DFT results

Compound  Space group  System  measured  Functional  Remark  Result
GaSb-I  -  -2% uniaxial strain along [001]  unstrained GaSb (zincblende, F-43m): band gap = 0.81 eV (4 K)  LAK  doubtful: the gap is so narrow that the bands may be crossed or inverted  computed band gap 0.1 eV
hcp Sc  -  at 3 GPa  -  DFT (r2SCAN)  -  near-Fermi-level density of states (DOS, window half-width ≈ 0.2 eV) 1.829 states/eV per atom; mean Fermi speed 2.485 10⁵ m/s; ħω_p (directional average) 3.967 eV; basal-plane Drude plasma energy ħω_p 3.205 eV; Drude ħω_p (c-axis component) 5.163 eV; (ρλ)_avg over directions 8.836 10⁻¹⁶ Ω m²
AgZnPS₄  I-4  -  -  PET-OMat-S+D3(BJ) (machine-learned potential)  without LO-TO splitting  highest optical phonon frequency at Γ 523 1/cm
Ru2RhNi  P3m1  -  -  DFT-PBEsol  -  atomic volume 13 Å³/atom
In2GaPSb2  I-4m2  -  -  PET-OMAD-S (machine-learned potential)  -  atomic volume 29 Å³/atom
hcp Re  P63/mmc  +1.2% biaxial strain in the (0001) plane  unstrained Re (P63/mmc): volume = 14.71 Å³/atom (diffraction)  PET-MAD-S 1.6 (machine-learned potential)  -  atomic volume 15 Å³/atom
shandite-type Ni₃Sn₂S₂  R-3m  -  -  DFT (LDA)  -  near-Fermi-level density of states (DOS, window half-width ≈ 0.2 eV) 0.489 states/eV per atom
AlBP2  R3m  -1% uniaxial strain along [11-20]  -  hybrid DFT (HSE06)  -  computed band gap 1.0 eV